First-principles data

PBEsol+D3 gives LiCH3O3 (Pna21) a conduction-band effective mass of 3.07 mₑ. GGA-PBEsol predicts that Pb4Sn2P2O13 (Imm2) has a conduction-band effective mass of 0.23 mₑ. MS2 gives monoclinic Ge2COS (Cc) (+0.75% biaxial strain in the (001) plane) a conduction-band effective mass of 0.35 mₑ. GGA-PBE predicts that rhombohedral Al2CS (R3m) has a conduction-band effective mass of 0.33 mₑ. LDA gives orthorhombic YScAl2N4 (Pmm2) a conduction-band effective mass of 0.34 mₑ. GGA-PBEsol predicts that rhombohedral Li2TaNbO6 (R3) (+1.6% biaxial strain in the (0001) plane) has a conduction-band effective mass of 1.19 mₑ. optB88-vdW predicts that rhombohedral CaB2SnO6 (R-3) (at 12 GPa) has a conduction-band effective mass of 0.78 mₑ. WC predicts that cubic Na3ScF6 (Fm-3m) (on the lattice of Na3AlF6) (remark: doubtful: a control may not isolate what it is meant to, or may not be quite as described) has a conduction-band effective mass of 0.58 mₑ. PBE+D3 gives tetragonal Al3As2Sb (I-4m2) a conduction-band effective mass of 0.12 mₑ. revPBE+D3(BJ) predicts that Sn2GeSi3N8 (Pm) (+2.25% biaxial strain in the (001) plane, other dimensions held) has a conduction-band effective mass of 0.31 mₑ. GGA-PBEsol gives trigonal ordered Si0.5Ge0.5 (P3m1) a conduction-band effective mass of 0.27 mₑ. PBE+D3(BJ) predicts that orthorhombic ordered W0.25Mo0.75S2 (Imm2) (+1% biaxial strain in the (010) plane) (remark: doubtful) has a conduction-band effective mass of 0.62 mₑ. GGA-PBEsol gives rhombohedral BeCdSSe (R3m) a conduction-band effective mass of 0.18 mₑ. GGA-PBE predicts that ScIn2AlO6 (Cm) has a conduction-band effective mass of 0.30 mₑ. GLLB-SC gives GaN (+3% biaxial strain in the (0001) plane, other dimensions held) a conduction-band effective mass of 0.15 mₑ. When unstrained GaN (wurtzite, P63mc) is measured, the electron mass is 0.2 m_e. GGA-PBEsol predicts that trigonal ScGe2SbTe5 (P3m1) has a conduction-band effective mass of 0.25 mₑ. GGA-PBE gives Pb3ZnS2Se2 (I4/mmm) (remark: doubtful: the gap is so narrow that the bands may be inverted) a conduction-band effective mass of 0.24 mₑ. GGA-PBE gives monoclinic ordered Ga1.5In0.5O3 (Cm) a conduction-band effective mass of 0.18 mₑ. SCAN predicts that LaYSe3 (P3m1) has a conduction-band effective mass of 0.56 mₑ. LDA gives monoclinic La2YLuO6 (Pm) a conduction-band effective mass of 1.26 mₑ. GLLB-SC predicts that monoclinic ordered Hf0.5Zr0.5O2 (Pc) has a conduction-band effective mass of 2.30 mₑ. GGA-PBE gives GaAlN2 (P3m1) (+3% biaxial strain in the (0001) plane) a conduction-band effective mass of 0.24 mₑ. GFN1-xTB (tight binding) predicts that a freestanding sheet of MoSe2 (-1.2% uniaxial strain in its plane, at right angles to a shortest lattice vector) has a conduction-band effective mass of 0.60 mₑ. GGA-PBE gives orthorhombic GePb2O6 (C222) a conduction-band effective mass of 0.34 mₑ.